According to DFT (LDA), SnGeSi4 [C2221] (remark: doubtful: it relaxed to a cell whose proportions differ from the given one's by over 8%) has an electron effective mass m* of 0.26 m_e.
According to DFT-PBEsol, AgGaSeTe(010) [Cc] (4.3 Å thin film) has an EA of 3.76 eV.
According to DFT-r2SCAN, a neutral Ge vacancy (site 5 of 8) in SiGe [P21] (32-atom cell) has a mean outward relaxation of the nearest neighbours around the defect of -0.193 Å and a largest host-atom relaxation distance of 0.317 Å.
According to DFT-PBE, Ga2AlP2Sb(11-20) [P3m1] (6.1 Å thin film) has an EA of 4.77 eV.
According to DFT-r2SCAN, Se substituting for N (next to 6 Sc) in YSc2N3 [P4/mmm] (16.7% Se) has an a-axis length of 3.406 Å, a lattice constant c of 14.93 Å, a ⟨d⟩ from the doped site to its 6 NNs of 2.650 Å and a change in cell volume per atom of 14.22 %.
According to DFT (LDA), CaMnZn2 [P4/nmm] has a density of states within about 0.2 eV of the Fermi energy of 0.747 states/eV per atom, a spin polarization near EF of -49.42 % and a maximum spin magnetic moment on a single atom of 3.038 μB.
According to RPBE, alpha-iron(110) (11.9 Å thin film) has a density of states within about 0.2 eV of the Fermi energy of 1.048 states/eV per atom, a spin polarization near EF of 22.61 % and a maximum spin magnetic moment on a single atom of 2.523 μB.
At the DFT-r2SCAN level, a (010) slab of HfZrSi2 (roughly 11 angstroms thick, using the ordered phase's crystallographic axes, outermost zirconium atoms replaced by niobium) shows a computed energy band gap of 0.00 eV.
At the DFT-r2SCAN level, a Ge_Fe[0] center in L12 Fe3Ge (supercell size: 32 atoms) shows a density of states within about 0.4 eV of the Fermi energy of 0.508 states/eV per atom, a spin polarization near EF of -15.93 %, a total spin moment ms of the cell of 59.63 μB and a maximum spin magnetic moment on a single atom of 2.745 μB.
At the PET-MAD-S 1.6 (machine-learned potential) level, Mo3Al [Immm] shows a shear modulus (VRH average) of 103.9 GPa, a VRH Young's modulus of 265.4 GPa, a Poisson's ratio (Voigt–Reuss–Hill average) of 0.277, a polycrystalline longitudinal sound velocity of 6.312 km s⁻¹, a transverse wave speed cT in a polycrystalline solid of 3.507 km s⁻¹ and a θD from elastic constants of 466.7 K.
According to PBE+D3(BJ), the (100) surface of Cu2GaBS4 [I-4] (12.7 Å film) has an EA of 4.24 eV.
At the PBE+U level, vanadium on the W site in WMoO6 [P4mm] (substitution level 1/4) shows a computed widest gap in the density of states around EF of 0.261 eV and a computed electronic gap between occupied and empty levels of 0.000 eV.
At the DFT-PBE level, 3C-gallium phosphide(110) (5.8 Å thin film) shows an EA of 4.99 eV. In experiments on it, the electron affinity is 3.45 eV (single crystal, (110) face, cleaved surface, approximate preliminary value, photoemission).
At the DFT-PBE level, a Zn_Ga center (site 1 of 2) in Ga2AlInO6 [R3] (substitution level 1/8) shows a maximum spin magnetic moment on a single atom of 0.089 μB.
According to HSE06@PBE, a F_i[0] center in PI3 (phosphorus triiodide) [R-3] (supercell size: 32 atoms) has a computed widest gap in the density of states around EF of 1.582 eV, a computed electronic gap between occupied and empty levels of 0.907 eV, a total spin moment ms of the cell of 1 μB and a maximum spin magnetic moment on a single atom of 0.122 μB.
According to PBE+D3(BJ), a Bi_S center (site 3 of 6) in PdZrWS6 [Cm] (substitution level 1/18) has a density of states within about 0.4 eV of the Fermi energy of 0.238 states/eV per atom.
At the DFT (LDA) level, the (11-20) surface of Ga4AlN3P2 [R3m] (3.4 Å film) (remark: doubtful: it includes the strain energy of another functional's geometry) shows a surface energy σ of 0.64 J/m^2.
According to MACE-MPA-0 (machine-learned potential), GaIn3As4(11-20) [R3m] (6.5 Å thin film) has a surface energy σ of 0.48 J/m^2.
At the DFT-PBEsol level, cubic rubidium magnesium hydride shows an a-axis length of 4.066 Å.
According to DFT-r2SCAN, NbSiC2(11-20) [R3m] (9.6 Å thin film) has a surface energy σ of 1.78 J/m^2.
At the DFT-PBEsol level, Pb3Sn(0001) [P63/mmc] (11.3 Å thin film) shows an average nearest-neighbor distance of 3.280 Å, a distance between the top and bottom atomic planes of the slab of 8.283 Å and a separation of the closest pair of atoms of 3.276 Å.
At the DFT-PBEsol level, BaSbBr [Fdd2] shows a bulk modulus B of 27 GPa.
At the DFT-PBEsol level, a Mn_Co center in TiNbCo3Al3 [R-3m] (substitution level 1/12) (remark: doubtful) shows a total spin moment ms of the cell of 1.576 μB.
According to DFT (LDA), IrPd3 [P21/m] has a density of states within about 0.2 eV of the Fermi energy of 1.549 states/eV per atom.
According to PET-OMAD-S (machine-learned potential), Al2PAs(11-20) [R3m] (7.9 Å thin film) has a surface energy σ of 0.87 J/m^2.
At the HSE06@PBE level, theta-alumina(100) [C2/m] (11.6 Å thin film) shows an EA of 1.97 eV. Measurements on Al2O3 (phase not stated) find an electron affinity of 1.92 eV.
According to DFT-PBEsol, a Si_Ge[0] center in Ge3Si3N8 [P-6] (42 atoms per supercell, pure elements as reference) has a formation energy E_f of -2.47 eV.
At the DFT-r2SCAN level, a Zr_Ta center in Li2TaNbO6 [R3] (substitution level 1/4) shows a total spin moment ms of the cell of 1 μB and a maximum spin magnetic moment on a single atom of 0.124 μB.
According to HSE06@PBE, 4H-silicon carbide(10-10) (slab thickness 10.7 Å, H-passivated) has an EA of 2.03 eV.
At the HSE06@PBE level, ZrGeSi2N4O2 [P1] shows a computed energy band gap of 4.80 eV.
According to DFT-HSE06, KHS (potassium hydrosulfide) [P21/m] has a computed direct gap Eg,dir of 4.571 eV.
According to HSE06@PBE, Ga3AlO6 [Cm] has a computed energy band gap of 4.53 eV. In experiments on Al0.5Ga1.5O3 (alloy, monoclinic beta, C2/m), the band gap is 5.15 eV (film, XPS energy loss onset).